Calculated properties

Compound	Symmetry	System	lab value	Functional	Remark	Result
SrIrZn2	R3m, #160	-	-	SG4	-	lowest Γ-point phonon frequency excluding acoustic modes (imaginary reported as negative) 66.83 cm⁻¹
Ga2AlSb3	Cm, #8	-	-	MACE-MPA-0 (machine-learned potential)	-	E_f -0.17 eV per atom
W2RuNi	Pmm2, #25	uniaxially strained by +1% along [001]	-	r2SCAN	doubtful: the average over energy may be far from the value at the Fermi level itself, and can even change the other way	DOS within ~0.2 eV of E_F 0.889 states/eV per atom
Sn3TeSe5	R3, #146	-	-	rVV10	-	E_f -0.26 eV per atom
Sr2ZnO3	Immm	-	-	HSE06	-	volume 14.9 Å3/atom
Ti4GaSn	P-6m2	-	-	PBEsol	-	DOS within ~0.2 eV of E_F 1.027 states/eV per atom; Hill shear modulus 66.20 GPa; isotropic Young's modulus in the Voigt–Reuss–Hill (VRH) scheme 169.3 GPa; elastic stiffness c11 226.7 GPa; elastic stiffness c12 110.2 GPa; elastic stiffness c13 58.85 GPa
Pd2Cu2InSn	I4mm	-	-	HSE06	-	volume 16.8 Å3/atom
AuCu4In	F-43m	-	-	HSEsol	-	DOS within ~0.2 eV of E_F 0.338 states/eV per atom
Ti5V	P-62m, #189	-	-	optB88-vdW	-	DOS within ~0.2 eV of E_F 1.580 states/eV per atom
Sc2N	P-3m1, #164	-	-	WC	-	volume 15.8 Å3/atom
ZrAuIn	P63mc	-	-	rev-vdW-DF2	-	DOS within ~0.2 eV of E_F 0.306 states/eV per atom
černýite (Cu2CdSnS4)	-	-	band gap 1.39 eV (tetragonal)	PBE0	-	calculated band gap 1.87 eV
beta′-MoO3	P21/c, #14	-	volume 13.34 Å³/atom (diffraction)	r2SCAN	-	volume 13.4 Å3/atom
orthorhombic PtSi	Pnma, #62	ε = +2% along [001], all other strain components zero	-	MACE-MPA-0 (machine-learned potential)	-	strain energy 5.339 meV per atom; uniaxial stress (+ tensile, − compressive) 5.492 GPa
Zn4SSe2Te	I-42m, #121	-	-	PBEsol	-	elastic stiffness c13 51.95 GPa; elastic stiffness c33 87.37 GPa; elastic stiffness c44 39.86 GPa; ν_VRH 0.304; isotropic aggregate V_P 4.398 km/s; transverse elastic wave velocity in the polycrystal 2.335 km/s
Hf4AuSiC2	P-6m2, #187	in the Ta4AuSiC2 lattice	-	PBEsol	-	DOS within ~0.2 eV of E_F 0.413 states/eV per atom
MgCdZn2S4	P-42m, #111	-	-	r2SCAN+D3(BJ)	-	volume 21.4 Å3/atom
Sr2GaNbO6	I4/m	-	-	MACE-MPA-0+D3(BJ) (machine-learned potential)	-	E_f -2.90 eV per atom
AuSnSb2	Cmmm, #65	under an applied pressure of 0.5 GPa	-	TM	-	volume 24.7 Å3/atom
Ta5Fe	P4/mmm, #123	-1.2% (100) biaxial strain	-	r2SCAN	-	cell length c 9.739 Å; density 15.93 g cm⁻³; mean nearest-neighbour (NN) spacing 2.764 Å; shortest bond length from Ta to its first coordination sphere 2.706 Å; longest Ta–neighbour distance in the first coordination sphere 3.392 Å; lattice strain Δd/d_0 of the (100) planes 1.378 %
CaAuAlSi2	I-4m2, #119	-	-	AM05	without LO-TO splitting	highest-frequency Γ mode without LO–TO splitting 477 cm⁻¹
WHfVO6	P312, #149	-	-	LDA	not the ground state	DOS within ~0.2 eV of E_F 0.459 states/eV per atom; spin polarisation of the electronic states near the Fermi level 8.70 %; largest on-site spin moment 1.620 μ_B
Cd2Hg2S3Te	Pc, #7	-	-	LDA	doubtful: it includes the strain energy of another functional's geometry	E_f -0.39 eV per atom
PbZn3O4	P-4m2	-	-	r2SCAN	-	lowest Γ-point phonon frequency excluding acoustic modes (imaginary reported as negative) 14.15 cm⁻¹